DFT results

DFT (PBEsol) run on Zn₃Hg₂SSe₄ (R3m, No. 160), +2.4% biaxial strain in the (11-20) plane finished: average volume per atom = 24.8 A^3/atom
r2SCAN meta-GGA run on IrCuZn4 (P4/mmm) finished: average volume per atom = 16.1 A^3/atom
HSE06 hybrid DFT run on Hg₂LaMg₂ (Fmmm, No. 69) finished: average volume per atom = 25.6 A^3/atom
DFT (PBEsol) run on Ga₂In₂P₃Sb (Cmm2, No. 35) finished: average volume per atom = 24.7 A^3/atom
r2SCAN meta-GGA run on Pb₂TlKCl₆ (R3, No. 146) finished: average volume per atom = 33.5 A^3/atom
MACE-MPA-0+D3(BJ) (machine-learned potential) run on OsK₂O₂Br₃Cl (Fmm2, No. 42) finished: average volume per atom = 27.4 A^3/atom
DFT (PBEsol) run on TiGe₃O₈ (P2/m, No. 10) finished: average volume per atom = 9.7 A^3/atom
r2SCAN+SOC run on Sn₂GeSi (P3m1, No. 156) finished: average volume per atom = 28.0 A^3/atom
DFT (PBEsol) run on PtBe₅ (F4̄3m, No. 216), -3.6% biaxial strain in the (001) plane finished: average volume per atom = 8.2 A^3/atom
DFT (PBEsol) run on W₄Nb₂TaTi (C2/m, No. 12) finished: average volume per atom = 16.2 A^3/atom
r2SCAN meta-GGA run on Ge5Si3 (R3m), +2.4% uniaxial strain along [11-20] finished: average volume per atom = 22.0 A^3/atom
PET-MAD-S 1.6 (machine-learned potential) run on Zn₃HgMgTe₅ (R3m, No. 160) finished: average volume per atom = 30.9 A^3/atom
PET-OMAD-S (machine-learned potential) run on Mo₂H (C2/m, No. 12) finished: average volume per atom = 10.9 A^3/atom
optB86b-vdW run on Zr₃Ta₂HfN₆ (P6̄m2, No. 187) finished: average volume per atom = 11.4 A^3/atom
MS1 run on Sn₂AuSrSi (I4mm, No. 107) finished: average volume per atom = 24.4 A^3/atom
HSE12s run on AlGaP₂ (R3m, No. 160) finished: average volume per atom = 20.4 A^3/atom
HSE06 hybrid DFT run on CdZn₃S₂Se₂ (Cm, No. 8) finished: average volume per atom = 22.9 A^3/atom
DFT (PBEsol) run on Ta3AlC2 (P63/mmc), +0.5% uniaxial strain along [0001] finished: average volume per atom = 13.1 A^3/atom [measured: unstrained Ta3AlC2 (P63/mmc): volume 13.18 Å³/atom (293 K, diffraction)]
MS-PBEl run on SnGa₂In (Fm3̄m, No. 225) finished: average volume per atom = 22.6 A^3/atom
HSE06 hybrid DFT run on ReCaF₆ (R3̄, No. 148), -2% biaxial strain in the (11-20) plane finished: average volume per atom = 17.8 A^3/atom
r2SCAN+rVV10 run on ScNbMoGa (P4mm), +0.5% biaxial strain in the (110) plane finished: average volume per atom = 17.6 A^3/atom
r2SCAN+D3(BJ) run on CuAu-ordered AlGaN₂ (P4̄m2, No. 115), at 10 GPa finished: average volume per atom = 10.4 A^3/atom
r2SCAN meta-GGA run on GaCaPO (P3m1, No. 156) finished: average volume per atom = 17.9 A^3/atom
r2SCAN+SOC run on Ru₃Ti₂Zr (P4/mmm, No. 123) finished: average volume per atom = 15.4 A^3/atom
r2SCAN meta-GGA run on BaNiSn3 (I4mm), +2% biaxial strain in the (001) plane finished: average volume per atom = 26.3 A^3/atom
rVV10 run on AuZrBr₆ (P1̄, No. 2) finished: average volume per atom = 29.9 A^3/atom
PET-MAD-S 1.6 (machine-learned potential) run on Ca3SbBr3 (Pm-3m) finished: average volume per atom = 32.4 A^3/atom
r2SCAN meta-GGA run on BiNi₄In₄Sb₃ (P4̄3m, No. 215) finished: average volume per atom = 20.5 A^3/atom
DFT (PBEsol) run on Pt₄Ir₅CoGd₂ (Immm, No. 71) finished: average volume per atom = 16.9 A^3/atom
r2SCAN+D3(BJ)-ATM run on Ga₂In₅P₅As₂ (R3m, No. 160), at 3 GPa finished: average volume per atom = 23.7 A^3/atom
MACE-MPA-0+D3(BJ) (machine-learned potential) run on BiLi₄K₂As (Pmm2, No. 25) finished: average volume per atom = 24.6 A^3/atom
r2SCAN meta-GGA run on VWGe (P4/nmm, No. 129) finished: average volume per atom = 14.5 A^3/atom